compound, space group, case, functional, remark, result, measured
TaTiVSnS8, P2/m, -, r2SCAN+D3(BJ), -, volume 20.2 Å³/atom, -
CoPt2PdGe4, Pm, -, DFT-r2SCAN, -, density of states within about 0.2 eV of the Fermi level 0.305 states/eV per atom, -
Ba2HfSnS6, Pmn21, -, LAK, -, mean electron effective mass 0.43 m_e, -
CBrN, Pmmn, "+1.6% biaxial strain in the (010) plane, other dimensions held", HSE06+D3, -, mean distance to the nearest neighbour 1.364 Å; shortest distance from N to its first shell of neighbours 1.157 Å; longest distance from N to its first shell of neighbours 1.157 Å, -
Rh4BiP3S4, R3, -, DFT-PBEsol, -, volume 16.0 Å³/atom, -
Li3TaO4, I-43m, -, G0W0+BSE, -, binding energy of the lowest direct exciton 1.297 eV; energy of the lowest bright exciton 6.271 eV; refractive index at 589 nm with excitons 1.889, -
CCl3F3Si, C2/m, -, r2SCAN+rVV10, doubtful, hole mass (harmonic mean over directions) 2.498 m_e, -
LiGaSnSe4, Aem2, -, DFT-HSE06, -, density 4.524 g/cm³; mean distance to the nearest neighbour 2.429 Å; lattice constant a 8.380 Å; lattice constant b 8.045 Å; lattice constant c 11.13 Å, -
Fe7Al, Fm-3m, on the lattice of Ni7Al, PBEsol+SOC, doubtful, net magnetic moment 0.88 μB/atom, -
Ti2Nb2MoNi, P4mm, -, DFT-r2SCAN, -, lattice constant a 3.147 Å; lattice constant c 9.583 Å; density 7.633 g/cm³; mean distance to the nearest neighbour 2.694 Å; shortest distance from Nb to its first shell of neighbours 2.683 Å; longest distance from Nb to its first shell of neighbours 3.362 Å, -
antimony pentachloride, P63/mmc, -, rev-vdW-DF2, -, volume 31.4 Å³/atom, volume 31.50 Å³/atom (diffraction)
CdSnF6, R-3, -, MS-B86bl, -, volume 17.6 Å³/atom, volume 15.06 Å³/atom (diffraction)
CdZn2SeTe2, P3m1, -0.75% uniaxial strain along [11-20], DFT-HSE06, -, mean transverse strain 0.237 %, -
CuAg3Au3In3, P3m1, on the lattice of CuNi3Au3In3, DFT-r2SCAN, -, density of states within about 0.2 eV of the Fermi level 0.301 states/eV per atom, -
Mn2SnPb3, Fmm2, "+2.4% biaxial strain in the (001) plane, other dimensions held", DFT-r2SCAN, -, net magnetic moment 1.26 μB/atom, -
AgCuBi, I4/mmm, on the lattice of AgCuSn, DFT (LDA), -, density of states within about 0.2 eV of the Fermi level 0.383 states/eV per atom, -
Co2PdAl4, Imm2, -, DFT-PBEsol, without LO-TO splitting, highest zone-center phonon frequency 401 cm-1, -
C2H12N12O4, C2/c, at 4 GPa, rVV10, -, mean electron effective mass 9.03 m_e, -
AgCu2AsSe4, P-42m, -, DFT-r2SCAN, doubtful: it relaxed to a cell whose proportions differ from the given one's by over 8%; without LO-TO splitting, highest zone-center phonon frequency 203 cm-1, -
lithium niobate-type magnesium titanate, -, -, PBEsol+DMFT, -, largest lasting moment of a d shell in the paramagnet 0.010 μB; largest instantaneous moment of a d shell 1.173 μB, -
YbIn2O4, C2/m, -, DFT-r2SCAN, doubtful: two programs disagree under PBEsol; 4f levels left out, calculated band gap 0.98 eV, -
Ge2Sn3ZnO6, P4mm, at 0.5 GPa, r2SCAN+rVV10, -, lattice constant a 3.734 Å; lattice constant c 13.29 Å; density 5.939 g/cm³; mean distance to the nearest neighbour 2.088 Å; shortest distance from Ge to its first shell of neighbours 2.088 Å; longest distance from Ge to its first shell of neighbours 2.095 Å, -
cubic antiperovskite Ba3SnO, -, "+3% uniaxial strain along [001], other dimensions held", MACE-MPA-0 (machine-learned potential), without LO-TO splitting, highest zone-center phonon frequency 133 cm-1, -
BaIn6Al2, P4/mmm, -, PET-OMAD-S (machine-learned potential), -, volume 25.9 Å³/atom, -